Calculated properties

ScYN2 (space group P3m1) by PET-MAD-S 1.6 (machine-learned potential) => bulk modulus B 116 GPa
niobium diantimonide (space group C2/m, #12), (010) in-plane biaxial strain of +0.8% by r2SCAN => unit-cell edge length a 10.37 Å, lattice parameter b 3.652 Å, c-axis lattice parameter 8.464 Å, volumetric mass density 8.056 g/cc, average nearest-neighbor distance ⟨d_NN⟩ 2.875 Å, distance from antimony to the closest atom in its first coordination shell 2.833 Å [experiment: NbSb2 (C2/m): a = 10.237, b = 3.631, c = 8.331 Å (polycrystal, 295 K, X-ray diffraction, on the paper's own axes); unstrained NbSb2 (monoclinic, C2/m): density 8.22 g/cm³]
C15 Al₂Ca (space group Fd3̄m, #227), (001) in-plane biaxial strain of +3% by r2SCAN => N(E) within ~0.2 eV of E_F 0.414 states/eV per atom
ordered SnSe₀.₂₅S₀.₇₅ (space group Pm3̄m, #221) by PBEsol => volumetric mass density 5.538 g/cc, average nearest-neighbor distance ⟨d_NN⟩ 2.899 Å, unit-cell edge length a 5.798 Å, average distance from the Sn site to its 6 nearest neighbors 2.899 Å
ordered Mg₀.₂Cd₀.₈Ag (space group P4/mmm, #123), -3% (110) biaxial strain, out-of-plane dimension fixed by r2SCAN => average nearest-neighbor distance ⟨d_NN⟩ 2.798 Å, distance from cadmium to the closest atom in its first coordination shell 2.811 Å, longest Cd–X distance (X = first-shell neighbor) 3.342 Å
Cu₃InO₂ (space group Cmce, #64) by PBEsol => lattice parameter b 7.361 Å, volumetric mass density 6.006 g/cc, average nearest-neighbor distance ⟨d_NN⟩ 1.932 Å
HfTiO4 (space group P-421m), +2.4% biaxial strain in the (001) plane by PBEsol => unit-cell edge length a 4.824 Å, c-axis lattice parameter 6.077 Å, volumetric mass density 6.819 g/cc, average nearest-neighbor distance ⟨d_NN⟩ 1.967 Å, distance from oxygen to the closest atom in its first coordination shell 1.921 Å, longest O–X distance (X = first-shell neighbor) 2.106 Å [experiment: unstrained HfTiO4 (Pbcn): density 7.21 g/cm³]
MnCrO₄ (space group Cmmm, #65), at 5 GPa by LDA => magnetic moment 0.14 μB/atom [experiment: Mn0.5Cr0.5O2 (alloy, orthorhombically distorted rutile, CaCl2 type, Pnnm) at ambient pressure: saturation moment per atom 0.107 μB]
zinc silicon nitride (space group P6̄m2, #187) by vdW-DF => N(E) within ~0.2 eV of E_F 0.316 states/eV per atom, mean Fermi speed 4.151 10⁵ m/s
ZnEuSiSe₄ (space group Ama2, #40), (010) in-plane biaxial strain of +1% by PET-OMat-S (machine-learned potential) => cell volume per atom 27.0 Å³/atom
Zr₂HfSiO₈ (space group I4̄, #82) by PBE0@PBE => calculated direct gap E_g,dir 7.080 eV
In₂Mn₃Re₃C₂ (space group Pmmm, #47) by PET-OMat-S (machine-learned potential) (remark: not the ground state) => cell volume per atom 13.6 Å³/atom
Cd4HgS5 (space group Imm2), +1% biaxial strain in the (001) plane by LDA => cell volume per atom 24.6 Å³/atom
HfTiCN (space group R3m, #160), +1% uniaxial deformation along [112̄0], cell otherwise fixed by rSCAN => N(E) within ~0.2 eV of E_F 0.301 states/eV per atom, mean Fermi speed 6.598 10⁵ m/s
Ta6CN2 (space group C2/m) by PBEsol => N(E) within ~0.2 eV of E_F 0.382 states/eV per atom
ordered W₀.₂₅Mo₀.₇₅C (space group Pmm2, #25), (001) in-plane biaxial strain of +1.6% by SevenNet-0 (machine-learned potential) => cell volume per atom 10.7 Å³/atom
K2Na3I5 (space group I4/mmm) by PET-MAD-S 1.6 (machine-learned potential) => softest optical mode frequency at q = 0 (negative if unstable) 23.92 1/cm
HfSn₂SiO₈ (space group R3m, #160) by r2SCAN => electron band mass 0.70 mₑ
ordered Cu₂Sb₀.₅As₀.₅ (space group P4mm, #99), uniaxially strained by -2% along [100] by AM05 => N(E) within ~0.2 eV of E_F 0.308 states/eV per atom
ordered Hf₀.₅Zr₀.₅GeO₄ (space group Cm, #8) by r2SCAN => cell volume per atom 12.6 Å³/atom
ZnBi (space group Pbca) by PBEsol => unit-cell edge length a 6.378 Å, lattice parameter b 7.946 Å, c-axis lattice parameter 8.294 Å, volumetric mass density 8.670 g/cc, average nearest-neighbor distance ⟨d_NN⟩ 2.686 Å
MgCdAlGa3Se8 (space group R3m) by LDA => calculated bandgap energy 0.48 eV
CaKCO₃F (space group P6̄m2, #187), -3.6% (0001) biaxial strain, out-of-plane dimension fixed by PBEsol => average nearest-neighbor distance ⟨d_NN⟩ 1.756 Å, distance from oxygen to the closest atom in its first coordination shell 1.287 Å, longest O–X distance (X = first-shell neighbor) 1.287 Å
Al₃GaIn₂P₆ (space group Cm, #8), uniaxially strained by -1% along [010] by PBEsol => longest Ga–X distance (X = first-shell neighbor) 2.405 Å, mean strain normal to the load axis 0.263 %
CaPbZr2O6 (space group Pmm2) by WC => calculated direct gap E_g,dir 3.211 eV
PdFe₃Na₂O₆ (space group R3̄m, #166) by r2SCAN => maximum site-projected spin moment 3.670 μ_B
Si2CGe (space group I-42d), +1% biaxial strain in the (001) plane by r2SCAN => electron band mass 0.26 mₑ
NbInP₂I₂ (space group P2/m, #10) by PBE+D3(BJ) => ΔE_f -0.13 eV per atom
CuAg₂Co₅ (space group P3m1, #156) by LDA (VWN) => magnetic moment 0.99 μB/atom
TiNb₂O₆ (space group P3̄m1, #164) by PBEsol => volumetric mass density 6.198 g/cc, average nearest-neighbor distance ⟨d_NN⟩ 2.074 Å, unit-cell edge length a 3.505 Å, c-axis lattice parameter 8.304 Å, average distance from the Nb site to its 8 nearest neighbors 2.121 Å
NaAgNb2O6 (space group R3) by SevenNet-l3i5 (machine-learned potential) => ΔE_f -2.09 eV per atom
Ge2Pb9C (space group P3m1) by PET-MAD-S 1.6 (machine-learned potential) => bulk modulus B 36 GPa